Calculated properties

Within r2SCAN meta-GGA, SrEu(HF2)2F2 (P4mm) (remark: the magnetic order is undecided) is found to have a maximum atomic magnetic moment μ_max of 6.80 μ_B, a μ_0M_s of 0.59 T and a magnetic energy difference ΔE = E_other − E_FM (lowest-energy other order) of 0.0 meV per magnetic atom.

Within r2SCAN+rVV10, Ca3Mg3N4 (P3m1) is found to have an average volume per atom of 14.3 Å³/atom.

Within r2SCAN meta-GGA, Rb2PbThF8 (#6) is found to have a density of 5.80 g/cm3 and a cohesive energy of the solid of 4.93 eV atom⁻¹.

Within HSE06 hybrid DFT, Cs3AuSe (#161) is found to have a calculated E_g (direct) of 2.38 eV.

Within PBEsol against the same mixture, CoSnO3 (cobalt metastannate) (#148) (compare: mixture) is found to have a formation energy with respect to competing phases (PBEsol) of 213 meV/atom.

ZrBrCl (#12) was studied in r2SCAN+rVV10, where its ΔE_f equals -1.74 eV atom⁻¹.

Within DFT (PBE), Cs3TaTe4 (#161) is found to have a magnetization M of 0.00 μ_B/atom.

Within r2SCAN meta-GGA, TlAg(NO2)2 (#1) is found to have an average volume per atom of 17.0 Å³/atom.

LaSCl (P21/c) was studied in r2SCAN meta-GGA, where its ΔE_f equals -2.65 eV atom⁻¹.

Within r2SCAN meta-GGA, Y2Ni3Ir (R-3m) is found to have a ΔE_f of -0.53 eV atom⁻¹.

Fe2Be3Ga (#166) was studied in r2SCAN meta-GGA, where its bulk modulus equals 149 GPa.

Within HSE06 hybrid DFT, Cs3KBeSe3 (#159) is found to have a calculated E_g (direct) of 3.16 eV.

LiThAgP2 (P3m1) was studied in HSE06 hybrid DFT, where its calculated VBM–CBM gap equals 1.38 eV.

Within r2SCAN+rVV10, NaCuHf2Se5 (#63) is found to have a reaction energy for release of solid selenium of 0.93 eV per Se atom and a relative mass loss Δm/m_0 for the first Se removal step of 4.7 %.

Within r2SCAN+rVV10, Zr3Te4 (R-3m) is found to have an average volume per atom of 26.9 Å³/atom.

FeNbO4 (iron(III) niobate) (#12) was studied in DFT (PBE), where its maximum atomic magnetic moment μ_max equals 3.59 μ_B, its μ_0M_s equals 0.00 T and its magnetic energy difference ΔE = E_other − E_FM (lowest-energy other order) equals -201 meV per magnetic atom.

AgFeTiS4 (#74) was studied in r2SCAN meta-GGA, where its ΔE_f equals -0.82 eV atom⁻¹.

orthorhombic palladium diselenide was studied in HSE06 hybrid DFT, where its calculated E_g (direct) equals 1.24 eV.

Within r2SCAN+U, Mn3Pd2F10 (P21/c) is found to have a calculated VBM–CBM gap of 1.67 eV.

Within r2SCAN meta-GGA, BaRe2C2 (#139) is found to have a density of 9.91 g/cm3, a cohesive energy of the solid of 6.23 eV atom⁻¹ and a DOS(E_F) of 0.82 per eV per atom.

CaLa2Au4Sn3 (#156) was studied in r2SCAN meta-GGA, where its magnetization M equals 0.00 μ_B/atom.

Within r2SCAN+rVV10 with independent particles and HSE06's gap, where absorption reaches 1 per μm, spinel Lu2MgSe4 (gap: HSE06, wavelength: 589, thickness: 500) is found to have a photon energy at which the absorption coefficient reaches 1 μm⁻¹ of 3.21 eV.

NaZnFeF6 (P-31c) was studied in r2SCAN+U, where its magnetization M equals 0.00 μ_B/atom.

NdAlTeO6 (#163) was studied in r2SCAN+rVV10 (remark: 4f moments left out), where its magnetization M equals 0.00 μ_B/atom.

MnMo2O4 (#166) was studied in r2SCAN+U, where its E_compound − E_competing phases equals -40 meV/atom.

RbCu4Se4 (#65) was studied in r2SCAN meta-GGA, where its average volume per atom equals 24.7 Å³/atom.

Within r2SCAN+U, Ca3MgO4 (#12) (no spin) is found to have a ΔE_f of -3.14 eV atom⁻¹.

Within derived from a Pourbaix diagram (r2SCAN+U, with tabulated energies of ions and oxides), Ni12Fe11TiO32 (#166) is found to have a highest energy above the Pourbaix hull per Ni atom at pH 14 for potentials from 0.6 to 1.5 V of 0.23 eV.

Gd2O2Te (gadolinium oxytelluride) (#139) was studied in r2SCAN+rVV10, where its bulk modulus equals 86 GPa.

ordered CuSe0.5S1.5 (#148) was studied in r2SCAN+rVV10, where its average volume per atom equals 16.7 Å³/atom.

Within HSE06 hybrid DFT, K3Pd4F13 (#139) is found to have a calculated VBM–CBM gap of 1.76 eV.

NbRuAs (#62) was studied in DFT (PBE), where its ΔE_f equals -0.49 eV atom⁻¹.